Computed values

| formula | space group | case | functional | bulk modulus B [GPa] | expt. |
|---|---|---|---|---|---|
| CuAlGeTe$_4$ | I$\bar{4}$ | - | r²SCAN+rVV10 | 39 | - |
| Si | - | treated as non-magnetic | r²SCAN+rVV10 | 98 | Si (Fd-3m): bulk modulus = 99 GPa (experimental reference value) |
| cubic ZrV$_2$O$_7$ | Pa$\bar{3}$ | - | r²SCAN+U | 76 | bulk modulus = 17 GPa (high-pressure synchrotron X-ray powder diffraction) |
| La$_3$Ni$_4$Ge$_4$ | Immm | - | DFT-r2SCAN | 103 | - |
| Y$_2$Pd$_{12}$Ge$_7$ | P$\bar{3}$ | - | DFT-r2SCAN | 147 | - |
| In2Ga4O9 | P-1 | - | DFT-r2SCAN | 160 | - |
| MgIn$_2$S$_4$ | Fd$\bar{3}$m | - | r²SCAN+rVV10 | 75 | - |
| Y2O3 | R-3c | - | DFT-r2SCAN | 148 | Y2O3 (cubic, Ia-3): bulk modulus = 150 GPa |
| Ru5ZnSi4 | R-3m | - | DFT-r2SCAN | 264 | - |
| SrFe$_2$Si$_2$ | I4/mmm | - | DFT-r2SCAN | 76 | - |
| Na$_3$AsS$_4$ | I$\bar{4}$3m | - | DFT-r2SCAN | 26 | - |
| Zr$_2$SnC MAX phase | P6$_3$/mmc | - | DFT-r2SCAN | 137 | - |
| MgCo$_3$O$_6$ | C2/m | - | DFT-r2SCAN | 143 | - |
| HfMnFe4 | F-43m | - | DFT-r2SCAN | 135 | - |
| BeZnSi2P4 | I-4 | - | DFT-r2SCAN | 97 | - |
| YZrCo$_6$B$_4$ | Pmmm | - | DFT-r2SCAN | 226 | - |
| Co$_9$FeO$_{20}$ | P$\bar{1}$ | - | r²SCAN+U+rVV10 | 78 | - |
| ordered ZnSiAs$_{0.5}$P$_{1.5}$ | C2 | - | r²SCAN+rVV10 | 92 | - |
| Fe3O2(BO3) | Pbam | - | r²SCAN+U | 173 | - |
| Ba$_2$Ir$_3$O$_8$ | C2/m | - | DFT-r2SCAN | 121 | - |
| α-MoTe$_2$ | - | - | r²SCAN+rVV10 | 40 | bulk modulus = 39.41 GPa (powder, synchrotron X-ray diffraction in a diamond anvil cell) |
| TaWO$_5$ | C2/c | - | r²SCAN+U | 226 | - |
| beta-Nb$_2$N | - | - | DFT-r2SCAN | 271 | - |
| Mn$_2$PdB | Cmcm | - | DFT-PBEsol | 206 | - |
| CaRh | Pm$\bar{3}$m | - | DFT-r2SCAN | 77 | - |
| Tl$_2$HfS$_3$ | P2$_1$/m | - | DFT-r2SCAN | 29 | - |
| Sb$_8$Te$_3$ | R$\bar{3}$m | - | r²SCAN+D4 | 33 | - |
| Hf2CoCuGe2 | Pmc21 | no spin | DFT-r2SCAN | 166 | - |
| Cd2SnSe4 | I-4 | - | r²SCAN+rVV10 | 35 | - |
| TiW$_7$ | P4/mmm | - | DFT-r2SCAN | 291 | - |
| Pb4SeS3 | R-3m | - | DFT-r2SCAN | 56 | - |
| V4Mo3Al | P4/mmm | - | DFT-r2SCAN | 214 | - |